LiAgCS$_{3}$ (space group Cc) by MACE-MPA-0 (machine-learned potential) => volume 19.4 Å³/atom
TaGe (space group F-43m) by PET-OMAD-S (machine-learned potential) => volume 24.1 Å³/atom
kalsilite KAlSiO$_{4}$ (space group P31c), -1% (0001) biaxial strain by HSE06@PBE => calculated band gap 6.40 eV
Li$_{5}$AgO$_{2}$S (space group P4/mmm) by GGA-PBEsol => static dielectric constant 8.7
SnWO$_{5}$ (space group Pm) by PET-OMat-S (machine-learned potential) (remark: without LO-TO splitting) => highest zone-center phonon 842 cm-1
TiCo$_{6}$Pb$_{3}$Si$_{3}$ (space group P3m1) by RPBE (remark: doubtful: it includes the strain energy of another functional's geometry) => formation energy 0.19 eV/atom
SiSCl$_{2}$ (space group C2/m) by rVV10 => formation energy -0.35 eV/atom
wurtzite gallium arsenide (space group P6$_{3}$mc) by r²SCAN+rVV10 => lowest optical phonon at the zone centre (negative if imaginary) 59.15 cm⁻¹
SnGe$_{3}$Se$_{4}$ (space group Pm) by GLLB-SC => electron effective mass 0.24 m_e
ZrSn$_{3}$C$_{4}$ (space group P-43m), +1% strain applied along the [001] axis by GGA-PBEsol => static dielectric constant 16.3
Ag2ZnO2 (space group P21/c) by MACE-MPA-0 (machine-learned potential) => shear modulus (Hill average) 11.21 GPa, Young's modulus (Hill average) 32.02 GPa, Poisson's ratio (Hill average) 0.428, longitudinal speed of sound in a polycrystal 3.590 km/s, transverse speed of sound in a polycrystal 1.274 km/s, elastic Debye temperature 174.5 K
NiAl (space group P213) by GGA-PBEsol (remark: doubtful: it includes the strain energy of another functional's geometry) => formation energy -0.64 eV/atom [measured: NiAl (Pm-3m): formation enthalpy = -120 kJ/mol (thermochemical measurement)]
HfPtSi (space group Pnma) by r²SCANh => calculated band gap 0.00 eV
Li2Mg4CoAu (space group R-3m), -2.4% uniaxial strain along [0001] by GGA-PBEsol => lattice constant a 4.535 Å, lattice constant c 21.68 Å, density 4.735 g/cm³, mean distance to the nearest neighbour 2.651 Å, shortest distance from Li to its first shell of neighbours 2.653 Å, longest distance from Li to its first shell of neighbours 3.204 Å
WMoS4, sheet by HSE => calculated band gap 2.24 eV
GeSi2N4 (space group R3m) by DFT-LDA => lattice constant a 5.551 Å, lattice constant c 13.67 Å, density 5.048 g/cm³, mean distance to the nearest neighbour 1.836 Å, shortest distance from N to its first shell of neighbours 1.785 Å, longest distance from N to its first shell of neighbours 1.959 Å
cubic Laves phase LuAl2 (space group Fd-3m) by GGA-PBE => formation energy -0.49 eV/atom
Cs$_{2}$BaZrS$_{4}$ (space group P-3m1) by GGA-PBE => formation energy -1.30 eV/atom
Cd$_{5}$Zn$_{5}$S$_{2}$Te$_{8}$ (space group Cm), +1% (100) biaxial strain by MACE-MPA-0 (machine-learned potential) => energy relative to the unstrained cell 1.507 meV/atom, mean in-plane stress, positive in tension 0.766 GPa
HfSSe, sheet, +0.75% biaxial strain in its plane by PET-MAD-S 1.6 (machine-learned potential) => energy relative to the unstrained cell 1.244 meV/atom, mean in-plane stress, positive in tension 0.646 N/m
Ga$_{3}$NPAs (space group Cm), +0.5% (001) biaxial strain by PET-MAD-S 1.6 (machine-learned potential) => volume 17.7 Å³/atom
GaAlNP (space group Pmm2), -1% (001) biaxial strain by GGA-PBE => volume 15.4 Å³/atom
Sr$_{2}$TiNbO$_{6}$ (space group P4/mmm), +1.5% (001) biaxial strain by PET-MAD-S 1.6 (machine-learned potential) => volume 12.9 Å³/atom
PtCuAl3 (space group I4mm) by GGA-PBEsol => formation energy -0.42 eV/atom